When CuScO2 (copper scandium oxide) [P4/mmm] is calculated with r2SCAN+rVV10, the computed band gap is 0.00 eV. In the lab, CuScO2 (phase not stated) shows an optical gap of 3.3 eV.

We ran DFT-PBE on 2H-CuInO2 [P63/mmc] (-0.8% biaxial strain in the (11-20) plane) and found that its lattice constant a is 3.347 Å, its lattice constant c is 11.59 Å, its density is 6.166 g/cm³, its mean distance to the nearest neighbour is 1.931 Å, its shortest distance from O to its first shell of neighbours is 1.842 Å and its longest distance from O to its first shell of neighbours is 1.842 Å.

When WS2 (tungsten disulfide) [P63/mmc] (-0.75% [1-100] uniaxial strain) is calculated with PBE+D3(BJ), the mean transverse strain is 0.125 %.

When monoclinic lithium metaborate (biaxial ε_∥ = -1.5%, (001) plane) is calculated with DFT-r2SCAN, the volume is 9.2 Å³/atom. When unstrained LiBO2 (P21/c) is measured, the volume is 9.26 Å³/atom (diffraction).

When Sc3Ga2Al3N8 [Cm] is calculated with DFT-PBE, the volume is 10.0 Å³/atom.

When Cd2HgZnS4 [P3m1] (-1% [11-20] uniaxial strain) is calculated with HSE06@PBE, the computed smallest direct gap is 1.602 eV.

We ran PBE+D3 on an atomically thin sheet of CdCl2 (cadmium chloride) and found that its mean in-plane Young's modulus of the sheet is 27.61 N/m.

We ran DFT-PBEsol on GeSb2S4 [I-4m2] (remark: doubtful: it includes the strain energy of another functional's geometry) and found that its formation energy is -0.20 eV/atom.

When LiAgCl2 [R-3m] is calculated with DFT-PBEsol, the lowest optical phonon at the zone centre (negative if imaginary) is 82.43 cm⁻¹.

We ran PBE+D3(BJ) on HfSnS2Se2 [P2/m] (biaxial ε_∥ = +3%, (100) plane) and found that its lattice constant a is 5.776 Å, its lattice constant b is 3.811 Å, its lattice constant c is 6.660 Å, its density is 5.883 g/cm³, its mean distance to the nearest neighbour is 2.622 Å and its shortest distance from Sn to its first shell of neighbours is 2.627 Å.

We ran DFT-PBEsol on Ge3SiO8 [P2/m] (biaxial ε_∥ = +2.4%, (010) plane) and found that its hole mass (harmonic mean over directions) is 1.357 m_e, its energy relative to the unstrained cell is 11.87 meV/atom and its mean in-plane stress, positive in tension is 8.513 GPa.

We ran MACE-MPA-0 (machine-learned potential) on Ti2MoN3 [P-3m1] and found that its bulk modulus is 254 GPa.